First-principles data

Task: estimate the GW (G0W0@HSE06) result for tetragonal In2SbAs (space group I-42d, no. 122) (start: HSE06).
Answer: theoretical energy gap 0.33 eV
Measurements on InAs0.50Sb0.50 (alloy, zinc blende, F-43m) find a band gap of 0.11 eV (film, 5 K, magneto-infrared transmission).